DFT results

[DFT (r2SCAN)] TiFePt2 in No. 123, nickel replacing iron, 1 in 8 (remark: doubtful): unit-cell edge length a = 3.869 angstrom, cell parameter along the c axis = 3.820 angstrom, average nearest-neighbor distance at the 12-coordinate dopant site = 2.718 angstrom, relative change in volume per atom = -0.447 %
[hybrid DFT (HSE06)] MgLa2SnO6 in R-3: unit-cell edge length a = 5.699 angstrom, cell parameter along the c axis = 13.68 angstrom, density ρ = 6.691 g cm⁻³, average nearest-neighbor distance ⟨d_NN⟩ = 2.114 angstrom, smallest interatomic separation = 2.049 angstrom
[DFT (r2SCAN)] Ag3AsO4 in No. 218: unit-cell edge length a = 6.139 angstrom [lab value: a = 6.12 Å (cubic (H2_1))]
[r2SCAN+D3(BJ)] ScBi3Sb2Te9 in No. 156: unit-cell edge length a = 4.307 angstrom, cell parameter along the c axis = 31.18 angstrom
[DFT (r2SCAN)] HfPd12In3 in No. 123, silver replacing palladium (site 2 of 5), 1 in 24: unit-cell edge length a = 4.010 angstrom, cell parameter along the c axis = 15.93 angstrom, average nearest-neighbor distance at the 12-coordinate dopant site = 2.834 angstrom, relative change in volume per atom = 0.408 %
[DFT (r2SCAN)] Mg2ZrPt3 in P4/mmm, Hf substituting for Zr, 1 in 4: unit-cell edge length a = 3.109 angstrom, cell parameter along the c axis = 10.26 angstrom, average nearest-neighbor distance at the 12-coordinate dopant site = 2.929 angstrom, relative change in volume per atom = 0.430 %
[DFT (r2SCAN)] MgCd7O8 in No. 156, copper replacing cadmium (site 2 of 3), 1 in 21: unit-cell edge length a = 7.112 angstrom, cell parameter along the c axis = 5.601 angstrom, average nearest-neighbor distance at the 4-coordinate dopant site = 1.973 angstrom, relative change in volume per atom = -1.454 %
[DFT (r2SCAN)] Co3NiCu4 in No. 156: unit-cell edge length a = 2.483 angstrom, cell parameter along the c axis = 16.75 angstrom
[DFT (r2SCAN)] Pt2Al in No. 62: unit-cell edge length a = 5.413 angstrom, b-axis length = 4.074 angstrom, cell parameter along the c axis = 7.940 angstrom, density ρ = 15.83 g cm⁻³, average nearest-neighbor distance ⟨d_NN⟩ = 2.549 angstrom, smallest interatomic separation = 2.543 angstrom
[hybrid DFT (HSE06)] Al2SiO5 in Pnnm, Li substituting for Si, 1 in 4: unit-cell edge length a = 7.713 angstrom, b-axis length = 7.946 angstrom, cell parameter along the c axis = 5.623 angstrom, average nearest-neighbor distance at the 4-coordinate dopant site = 1.783 angstrom, relative change in volume per atom = 0.831 %
[DFT (r2SCAN)] chalcopyrite CuGaSe2: unit-cell edge length a = 5.611 angstrom, cell parameter along the c axis = 11.09 angstrom [lab value: a = 5.6 Å (chalcopyrite, X-ray diffraction)]
[DFT (r2SCAN)] ZnTiN2 in Pna21, V substituting for Ti, 1 in 8: unit-cell edge length a = 5.647 angstrom, b-axis length = 6.506 angstrom, cell parameter along the c axis = 5.187 angstrom, average nearest-neighbor distance at the 4-coordinate dopant site = 1.881 angstrom, relative change in volume per atom = -0.435 %
[hybrid DFT (HSE06)] SrCaNI in R-3m: unit-cell edge length a = 3.896 angstrom, cell parameter along the c axis = 45.24 angstrom, density ρ = 4.500 g cm⁻³, average nearest-neighbor distance ⟨d_NN⟩ = 2.767 angstrom, smallest interatomic separation = 2.539 angstrom
[DFT-PBEsol] V3Cu in No. 223, chromium replacing vanadium, 1 in 24: unit-cell edge length a = 4.642 angstrom, average nearest-neighbor distance at the 14-coordinate dopant site = 2.683 angstrom, relative change in volume per atom = -0.472 %
[hybrid DFT (HSE06)] Cs4Cl3Br in No. 65: unit-cell edge length a = 10.07 angstrom, b-axis length = 14.24 angstrom, cell parameter along the c axis = 5.033 angstrom
[DFT (r2SCAN)] Cu2CdGeTe4 in No. 121: unit-cell edge length a = 6.215 angstrom, cell parameter along the c axis = 11.89 angstrom [lab value: a = 6.13 Å]
[DFT-PBEsol] TaMnPd6 in P4/mmm, Hf substituting for Ta, 1 in 4: unit-cell edge length a = 3.897 angstrom, cell parameter along the c axis = 7.763 angstrom, average nearest-neighbor distance at the 12-coordinate dopant site = 2.768 angstrom, relative change in volume per atom = 0.407 %
[DFT (r2SCAN)] YNi3Cu9 in No. 2, cobalt replacing nickel (next to 8 Cu and 2 Ni), 1 in 6: unit-cell edge length a = 4.745 angstrom, b-axis length = 6.323 angstrom, cell parameter along the c axis = 6.337 angstrom, average nearest-neighbor distance at the 10-coordinate dopant site = 2.458 angstrom, relative change in volume per atom = 0.478 %
[DFT-PBEsol] Cs2ZnPo2 in No. 15, aluminum replacing zinc, 1 in 6: unit-cell edge length a = 10.77 angstrom, b-axis length = 15.42 angstrom, cell parameter along the c axis = 7.324 angstrom, average nearest-neighbor distance at the 4-coordinate dopant site = 2.849 angstrom, relative change in volume per atom = 0.970 %
[r2SCAN+D3(BJ)] InSiTe3 in No. 162, cadmium replacing indium, 1 in 6: unit-cell edge length a = 7.055 angstrom, cell parameter along the c axis = 7.203 angstrom, average nearest-neighbor distance at the 6-coordinate dopant site = 3.032 angstrom, relative change in volume per atom = -0.653 %
[DFT (r2SCAN)] Rb2AcLaS4 in P2/m, Sb substituting for S (next to 2 Ac, 1 La and 3 Rb), 1 in 16: unit-cell edge length a = 7.669 angstrom, b-axis length = 4.390 angstrom, cell parameter along the c axis = 8.180 angstrom, average nearest-neighbor distance at the 6-coordinate dopant site = 3.369 angstrom, relative change in volume per atom = 2.323 %
[DFT (r2SCAN)] La2Cu3Ga6 in No. 189: unit-cell edge length a = 7.625 angstrom, cell parameter along the c axis = 4.143 angstrom, density ρ = 7.060 g cm⁻³, average nearest-neighbor distance ⟨d_NN⟩ = 2.592 angstrom, smallest interatomic separation = 2.424 angstrom
[DFT (r2SCAN)] TiHfCN in No. 123: unit-cell edge length a = 3.127 angstrom, cell parameter along the c axis = 4.481 angstrom, density ρ = 9.563 g cm⁻³, average nearest-neighbor distance ⟨d_NN⟩ = 2.211 angstrom, smallest interatomic separation = 2.211 angstrom
[DFT (r2SCAN)] Ti5Ge2Si in No. 69, arsenic replacing silicon, 1 in 4: unit-cell edge length a = 9.338 angstrom, b-axis length = 9.338 angstrom, cell parameter along the c axis = 11.62 angstrom, average nearest-neighbor distance at the 10-coordinate dopant site = 2.773 angstrom, relative change in volume per atom = 0.118 %